First-principles data

PET-OMat-S (machine-learned potential) predicts that MnMo$_5$ intermetallic [Cmmm] (remark: not the ground state) has a formation enthalpy of 0.1 eV atom⁻¹.

r2SCAN predicts that BaPd$_5$ intermetallic [F$\bar{4}$3m] has a formation enthalpy of -0.2 eV atom⁻¹.

PBEsol predicts that the indium tin bismuth antimonide In$_4$Sn$_4$Bi$_3$Sb [P$\bar{4}$3m] (remark: doubtful) has a mean density of states in a window of roughly ±0.4 eV centred on E$_F$ of 0.312 states/eV per atom.

BLYP predicts that CaCu$_6$Ga$_2$ intermetallic [P4/mmm] has a mean density of states in a window of roughly ±0.2 eV centred on E$_F$ of 0.356 states/eV per atom.

PET-OMat-S (machine-learned potential) gives Ni$_2$AuCuSn$_4$ intermetallic [P312] a S-wave velocity of the polycrystalline material of 1.927 km s⁻¹ and a Debye temperature from elastic constants of 240.3 K.

r2SCAN gives the magnesium cadmium zinc oxide MgCdZn$_4$O$_6$ [P3] ((0001)-plane biaxial strain: +3%, cell clamped out of plane) a computed smallest direct gap of 1.303 eV.

PBEsol gives Tl$_3$AsO$_4$ [P$\bar{4}$3n] a computed smallest direct gap of 1.593 eV.

HSE12 gives YFeCd5 [P4/mmm] (+1.6% biaxial strain in the (110) plane) (remark: not the ground state) a computed bandgap energy of 0.0 eV.

LAK predicts that the copper scandium aluminum oxide Cu$_2$Sc$_3$AlO$_8$ [R$\bar{3}$m] has a maximum local spin moment of 0.735 Bohr magnetons.

HSE06 gives RaSrCaFeS$_6$ [F$\bar{4}$3m] a net magnetization of 0.4 Bohr magnetons per atom.

PBEsol predicts that Ta$_3$Ni$_5$ intermetallic [Cmmm] has a formation enthalpy of -0.2 eV atom⁻¹.

B3PW91 gives Ga$_2$Al$_2$NAs$_3$ [P3m1] a computed bandgap energy of 0.4 eV.

r2SCAN predicts that Al2TaC2 [C2/c] has a density of 7.328 g/cm^3, a mean nearest-neighbour distance of 2.073 Å, a cell parameter a of 5.365 Å, a lattice constant b of 8.693 Å, a lattice parameter c of 5.387 Å and an angle β between the conventional lattice vectors a and c of 110.9 degrees.

r2SCAN gives the barium iron tin oxide Ba$_3$FeSn$_2$O$_9$ [P$\bar{3}$m1] (uniaxial strain ε = +0.8% along [11$\bar{2}$0]) a net magnetization of 0.3 Bohr magnetons per atom.

PBEsol gives the niobium silver germanide NbAgGe$_2$ [P4/nmm] a lowest Γ-point phonon frequency excluding acoustic modes (imaginary reported as negative) of 58.99 1/cm.

rev-vdW-DF2 predicts that SOBr$_2$ [P2$_1$/c] (under 1 GPa pressure) has a cell parameter a of 8.745 Å, a lattice constant b of 5.892 Å, a lattice parameter c of 7.599 Å, a density of 3.569 g/cm^3, a mean nearest-neighbour distance of 1.892 Å and a mean first-shell distance at the Br site of 2.314 Å.

r2SCAN gives YZnPb intermetallic [P6$_3$/mmc] (biaxial ε$_∥$ = -0.75%, (11$\bar{2}$0) plane) a cell parameter a of 4.508 Å, a lattice parameter c of 16.17 Å, a density of 8.388 g/cm^3, a mean nearest-neighbour distance of 2.837 Å, a minimum first-shell distance around Zn of 2.717 Å and a longest Zn–neighbour distance in the first coordination sphere of 2.947 Å.

r2SCAN predicts that Sr$_8$Te$_3$SeH$_8$ [C2/m] has a computed smallest direct gap of 2.131 eV.

RPA@r2SCAN gives P2Te2S [R-3m] a formation enthalpy of 0.1 eV atom⁻¹.

WC predicts that wolframite-type NiWO$_4$ (biaxial ε$_∥$ = +2%, (010) plane) has a net magnetization of 0.3 Bohr magnetons per atom.

r2SCAN+D3(BJ) predicts that SbOCl [P4/nmm] has an atomic volume of 18 A^3/atom. Experiment gives SbOCl (P21/c) a volume of 22.66 Å³/atom (diffraction).

PBEsol gives Sr$_3$Al$_3$Si$_2$VO$_{14}$ [P321] an elastic tensor component C$_{33}$ of 213.0 GPa, an elastic tensor component C$_{44}$ of 60.92 GPa, a VRH Poisson's ratio of 0.296, a longitudinal sound velocity v$_l$ (polycrystalline) of 6.658 km s⁻¹, a S-wave velocity of the polycrystalline material of 3.587 km s⁻¹ and a Debye temperature from elastic constants of 516.9 K.

AM05 gives the zirconium niobium germanide Zr$_2$NbGe$_2$ [P4/mbm] a mean density of states in a window of roughly ±0.2 eV centred on E$_F$ of 0.497 states/eV per atom.

PBEsol gives NaAlSnPbO6 [R3] a formation enthalpy of -1.8 eV atom⁻¹.

WC predicts that the thallium copper indium chloride TlCu$_2$InCl$_6$ [R$\bar{3}$] has an electron effective mass of 0.45 m0.

r2SCAN+D3(BJ) predicts that 1T-VS$_2$ [P$\bar{3}$m1] has an atomic volume of 17 A^3/atom.

LDA gives Ga$_4$AlP$_2$As$_3$ [Imm2] (biaxial ε$_∥$ = +2.4%, (010) plane) a computed smallest direct gap of 0.637 eV.

LDA gives U2Ru2Ga [P4/mbm] a mean density of states in a window of roughly ±0.2 eV centred on E$_F$ of 1.596 states/eV per atom.

HSE06 gives Al$_2$B$_6$N$_5$P$_3$ [P3m1] (uniaxial strain ε = -2% along [1$\bar{1}$00]) a strong-absorption onset (α = 10 μm⁻¹) of 4.306 eV, a reflectance R at λ = 589 nm of 19.68 %, a n(589 nm) of 2.595, an extinction coefficient κ (λ = 589 nm) of 0.015, a n(193 nm) of 3.234 and an extinction coefficient κ (λ = 193 nm) of 0.964.

HSE06 predicts that LiNbO3-type MgTiO$_3$ (uniaxial strain ε = +1.5% along [1$\bar{1}$00]) has a computed smallest direct gap of 5.344 eV, a m$_h$* (harmonic average over directions) of 1.998 m0, a ΔE vs. the undeformed cell of 1.805 meV per atom and a tension-positive uniaxial stress of 3.773 GPa. Measurements on unstrained MgTiO3 (geikielite, R-3) find a band gap of 3.7 eV.

LDA predicts that the tungsten aluminum oxide WAlO$_4$ [Cmmm] (uniaxial strain ε = -0.75% along [010]) has a mean density of states in a window of roughly ±0.2 eV centred on E$_F$ of 0.216 states/eV per atom.

r2SCAN gives the tantalum iron phosphide Ta$_6$FeP$_2$ [P$\bar{6}$2m] a mean density of states in a window of roughly ±0.2 eV centred on E$_F$ of 0.658 states/eV per atom, a Hill shear modulus of 103.5 GPa, a Hill-averaged Young's modulus of 270.6 GPa, an elastic tensor component C$_{11}$ of 380.9 GPa, an elastic tensor component C$_{12}$ of 168.5 GPa and an elastic tensor component C$_{13}$ of 167.4 GPa.